compound & symmetry & case & experimental value & method & calculated electronic band gap [eV] \\
\hline
CsCNS(100) & Pnma, No. 62 & 8.2 Å thick & - & DFT (PBE) & 4.01 \\
wurtzite cadmium telluride(11$\bar{2}$0) & - & 7.0 Å thick & CdTe (P63mc): band gap = 1.47 eV (film, UV-Vis absorption) & HSE06@PBE & 2.41 \\